Na2RuO2Cl4 in I4/mmm
functional: MACE-MPA-0 (machine-learned potential)
formation enthalpy: -1.1 eV per atom

Mn2Ge in P63/mmc, applied [0001]–[11-20] shear of +1.5%
functional: r²SCAN
lowest optical phonon frequency at Γ (imaginary shown as negative): 120.4 1/cm

BeCd3S2Se2 in R3m, +1% biaxial (10-10) strain at constant perpendicular cell length
functional: r²SCAN
strain energy per atom: 2.122 meV/atom
avg. in-plane stress (+ = tension): 1.373 GPa

Au2CdSnSeTe3 in Cm
functional: AM05
mean density of states in a window of roughly ±0.2 eV centred on EF: 0.122 states/eV per atom

Nb2Si in P63/mmc
functional: GGA-PBEsol
mean density of states in a window of roughly ±0.2 eV centred on EF: 0.846 states/eV per atom
ħω_p (directional average): 4.916 eV
intraband plasma frequency ωp (E ∥ ab): 4.913 eV
c-axis Drude plasma frequency: 4.921 eV
directionally averaged resistivity–mean free path product: 9.657 10⁻¹⁶ Ω m²
basal-plane resistivity scaling figure of merit (ρ0λ): 8.879 10⁻¹⁶ Ω m²

Na3AsSe4 in I-43m
functional: PET-OMAD-S+D3(BJ) (machine-learned potential)
vL (polycrystal): 3.189 km/s
speed of sound (shear waves, polycrystal): 1.721 km/s
Debye temperature from elastic wave velocities: 203.3 K

In5Al2Sb7 in R3m
functional: GGA-PBEsol
formation enthalpy: -0.1 eV per atom

SnWO5 in Cm
functional: AM05
remark: doubtful
electron effective mass: 0.64 m_0

SrSb in P63/mmc
functional: r²SCAN
calculated energy band gap: 0.0 eV

Mn2Fe2Ni in I4mm, uniaxially strained by +1% along [001]
functional: SevenNet-0 (machine-learned potential)
lowest optical phonon frequency at Γ (imaginary shown as negative): 124.1 1/cm

BaAu2ZnIn in F222
functional: DFT-LDA
calculated energy band gap: 0.0 eV

YBS3 in C2/m
functional: DFT-LDA
atomic volume: 17 Å^3/atom

Pb4CdS3Se2 in I4mm
functional: r²SCAN
atomic volume: 27 Å^3/atom

HfPtGe2 in P4/nmm, cell parameters taken from HfCoGe2
functional: PET-OMat-S (machine-learned potential)
lowest optical phonon frequency at Γ (imaginary shown as negative): 68.78 1/cm

ZrV5Ga2N2 in Amm2
functional: optPBE-vdW
formation enthalpy: -0.7 eV per atom

Hf2NbVN2 in Pm
functional: GGA-PBEsol
calculated energy band gap: 0.0 eV

B2PAs in P-4m2, -0.75% biaxial strain in the (100) plane
functional: HSE
remark: without LO-TO splitting
ω_max(Γ): 799 1/cm

CaPb2SnTe4 in P2/m
functional: GGA-PBEsol
lowest optical phonon frequency at Γ (imaginary shown as negative): 26.44 1/cm

ordered Mg0.25Zn0.75Se0.75Te0.25 in P3m1
functional: PET-OMAD-S (machine-learned potential)
formation enthalpy: -0.7 eV per atom

VHfMoC3 in P-3m1
functional: DFT-LDA
mean density of states in a window of roughly ±0.4 eV centred on EF: 0.441 states/eV per atom

ordered In0.75Al0.25P0.75Sb0.25 in Pmm2
functional: r²SCAN50
atomic volume: 26 Å^3/atom

YPd5Si in P4/mmm
functional: PET-OMAD-S (machine-learned potential)
lowest optical phonon frequency at Γ (imaginary shown as negative): 93.49 1/cm

silica in P-3m1
functional: DFT-LDA
atomic volume: 9 Å^3/atom
observed: SiO2 (P3221): volume = 12.55 Å³/atom (diffraction)

Ag2Sb2SeS5 in Cm
functional: r²SCAN+D4+SOC
remark: doubtful: it includes the strain energy of another functional's geometry
formation enthalpy: -0.1 eV per atom

AlB2-type calcium disilicide, under 2.5 GPa pressure
functional: mBEEF
atomic volume: 20 Å^3/atom
observed: CaSi2 (P-3m1) at ambient pressure: volume = 22.25 Å³/atom (diffraction)

Ga2S2Se in Cc, under biaxial strain of -3% in the (001) plane
functional: HSE
remark: doubtful: two programs disagree under PBEsol
mean nearest-neighbor separation: 2.268 Å
d_min(Ga–first shell): 2.199 Å

Sn3SeS5 in R3, uniaxially strained by -2.25% along [11-20], zero transverse strain
functional: rVV10
calculated energy band gap: 0.8 eV

BaP3 in C2/m
functional: PET-OMat-S (machine-learned potential)
atomic volume: 25 Å^3/atom

GaBiSe in P21/m
functional: r²SCAN+rVV10
formation enthalpy: -0.4 eV per atom

K2CdSiSe4 in I-42m, on the lattice of K2CdSiTe4
functional: GGA-PBEsol
lowest optical phonon frequency at Γ (imaginary shown as negative): 12.13 1/cm

ordered Cd0.5Hg0.25Zn0.25Te in P3m1
functional: Stillinger-Weber (force field)
lowest optical phonon frequency at Γ (imaginary shown as negative): 31.00 1/cm

titanium monosulfide in P63/mmc, applied [11-20]–[1-100] shear of +4.5%
functional: HSE
remark: without LO-TO splitting
ω_max(Γ): 355 1/cm